DFT results

CdMgSi2As4 (101) (I-4)
functional: r²SCAN+rVV10
γ_surf: 0.95 J m⁻²

orthorhombic-II hafnium oxide
functional: DFT-HSE06
computed band-gap energy: 4.98 eV
experiment: HfO2 (monoclinic, P21/c): band gap = 5.8 eV

2H-silver gallium oxide
functional: r²SCAN+U+rVV10
average volume per atom: 11.8 Å3/atom
experiment: AgGaO2 (Pna21): volume = 13.59 Å³/atom (293 K, diffraction)

InAgSeS (I2_12_12_1), point defect Va_In^{×}
functional: DFT-r2SCAN
vacancy-induced change in total magnetic moment: 0.00 μ_B

SnCdCu2Te2S2 (011) (Fmm2)
functional: r²SCAN+rVV10
γ_surf: 0.45 J m⁻²

Al4NiLa (Pmma)
functional: DFT-r2SCAN
degree of elongation of the equilibrium particle shape: 1.01
degree of flatness of the equilibrium particle shape: 1.2
surface area fraction of the dominant form on the equilibrium crystal shape: 36 %
Wulff-averaged surface energy: 1.078 J m⁻²
formation energy of a 5 nm nanoparticle: -0.348 eV per atom
sphericity of the equilibrium crystal shape: 0.94

PtGe2 (Pnnm), (101) surface
functional: DFT-PBEsol
γ_surf: 1.03 J m⁻²

TaZr3N4 (310) (Pm-3m)
functional: DFT-r2SCAN
γ_surf: 1.94 J m⁻²

Mg6Se5S (C2/m)
functional: DFT-HSE06
computed direct gap Eg^dir: 2.89 eV
bandgap calculated with spin–orbit coupling (SOC): 2.65 eV

wurtz-kesterite SnZnLi2Se4
functional: DD-r²SCANH with spin-orbit coupling
computed band-gap energy: 3.01 eV
experiment: band gap = 2.0 eV (powder, diffuse reflectance)

Mg5CuO6 (131) (C2/m)
functional: DFT-r2SCAN
H2 adsorption energy ΔE_ads in the molecular state from r2SCAN: -0.06 eV

Au3K3Sb2 (R-3m)
functional: G0W0 with spin-orbit coupling
computed band-gap energy: 1.57 eV